DFT results

## HfNiSi2(100) (space group Pmn2_1, orthorhombic), 7.7 Å thick layer
r2SCAN results
N(E) within ~0.2 eV of EF: 0.345 states/eV per atom

## SiGe (space group P-6m2, hexagonal), neutral silicon-on-germanium antisite defect (next to 3 Ge and 1 Si), cell size N_atoms = 32
HSE03 results
calculated max. energy gap near EF: 0.606 eV
calculated E_LUMO − E_HOMO: 0.606 eV
experimental value: Si0.5Ge0.5 (alloy, amorphous): optical gap 1.45 eV (film, hydrogenated a-Si,Ge:H, about 50 at.% Ge, glow discharge, Tauc plot)

## A15 Mo3Os, neutral missing molybdenum atom, 32-atom simulation cell, Mo-rich chemical potentials
PBEsol results
formation energy E_f: 2.60 eV

## AgNiIn4 (space group I422, tetragonal)
PBEsol results
volume per atom: 19.8 Å3/atom

## Cu6TaNbTe8 (space group P-42m, tetragonal), neutral missing copper atom (site 1 of 3), cell size N_atoms = 32
PBE results
calculated max. energy gap near EF: 0.852 eV
calculated E_LUMO − E_HOMO: 0.000 eV

## ScInN2, (11-20) film, about 7 Å thick
HSEsol results
calculated lowest direct band-gap energy E_dir: 2.391 eV

## SrPtIn2 (space group Cmcm), (001) surface, 12.0 Å film
PBEsol results
vacuum work function: 3.67 eV

## NaPd2O3 (space group R-3m)
PBE results
remark: doubtful: the gap is so narrow that the bands may be crossed or inverted
calculated band gap Eg: 0.05 eV

## CoAl, film, in (110) orientation,, ≈8 Å thick, Al → Pt substitution at the outermost Al sites
PBE results
N(E) within ~0.2 eV of EF: 1.234 states/eV per atom
spin polarization near the Fermi level: -63.43 %
max. atomic spin moment ms: 1.775 μ_B

## tetrataenite (NiFe), neutral missing nickel atom, 32-atom simulation cell, Fe-rich chemical potentials
SevenNet-0 (machine-learned potential) results
formation energy E_f: 1.22 eV

## In4TeSe2S (space group Pm, monoclinic), free-standing 2D crystal, 1-layer
PBEsol+D3(BJ) results
directionally averaged hole effective mass (harmonic mean): 0.261 mₑ

## rutile SnO2 (space group P4_2/mnm, tetragonal)
SevenNet-0 (machine-learned potential) results
volume per atom: 12.6 Å3/atom
experimental value: volume 11.91 Å³/atom (diffraction)